First-principles data

| Compound | Symmetry | System | expt. | Functional | Result |
|---|---|---|---|---|---|
| ScMoSnN | P-3m1 | - | - | r²SCAN | average DOS within approximately ±0.2 eV of the Fermi level 0.535 states/eV per atom |
| GeBi2Se4 | R-3m | under 0.5 GPa | - | RS-DDH | calculated smallest valence-to-conduction band gap at the same k-point 0.589 eV |
| Mn2B | I4/mcm | (100) biaxial strain, ε = +2% | - | HSEsol | average DOS within approximately ±0.2 eV of the Fermi level 0.486 states/eV per atom; strain energy per atom 13.49 meV/atom; direction-averaged in-plane stress σ_ip (positive for tension) 12.81 GPa |
| Ge4SSeTe2 | R3m | under 3 GPa | - | r²SCAN | volume per atom 23.2 Å^3/atom |
| LaCuGa2 | R-3m | - | - | GGA-PBEsol | volume per atom 20.2 Å^3/atom |
| Cd2SnSiAs4 | I-42m | - | - | GGA-PBEsol | min. optical phonon freq. at Γ (imag. as negative) 43.99 cm-1; lattice thermal conductivity at room temperature, averaged over x, y and z 5.039 W m⁻¹ K⁻¹; lattice thermal conductivity perpendicular to the c axis at room temperature 5.590 W m⁻¹ K⁻¹; lattice thermal conductivity parallel to c (300 K) 3.938 W m⁻¹ K⁻¹; direction-averaged lattice contribution to the thermal conductivity at room temperature with every element isotopically pure 5.123 W m⁻¹ K⁻¹ |
| SrAlGaPo4 | I222 | - | - | TM | calculated smallest valence-to-conduction band gap at the same k-point 0.676 eV |
| β-HgS | F-43m | -1% uniaxial strain along [001] | unstrained HgS (F-43m): volume = 25.05 Å³/atom (diffraction) | optPBE-vdW | volume per atom 27.4 Å^3/atom |
| Ba2InO3F | P4/nmm | (001) biaxial strain, ε = -2% | - | r²SCAN | min. optical phonon freq. at Γ (imag. as negative) 41.89 cm-1; ⟨ε_∞⟩ 3.591; directionally averaged long-wavelength refractive index 1.895; birefringence (n_e − n_o) -0.041 |
| Ta5NbN6 | P-6 | - | - | PET-OMAD-S (machine-learned potential) | Hill-averaged shear modulus G_H 173.4 GPa; aggregate Young's modulus Y (VRH) 433.8 GPa; elastic stiffness constant C11 480.1 GPa; elastic stiffness constant C12 210.6 GPa; elastic stiffness constant C13 153.5 GPa; elastic stiffness constant C33 621.8 GPa |
| Sb8Te3S9 | Pm | - | - | r2SCAN+D3(BJ) | m_e* 0.43 m_0 |
| W2MoS6 | Cm | (001) biaxial strain, ε = -1.2% | - | PET-OMat-S+D3(BJ) (machine-learned potential) | min. optical phonon freq. at Γ (imag. as negative) 109.5 cm-1 |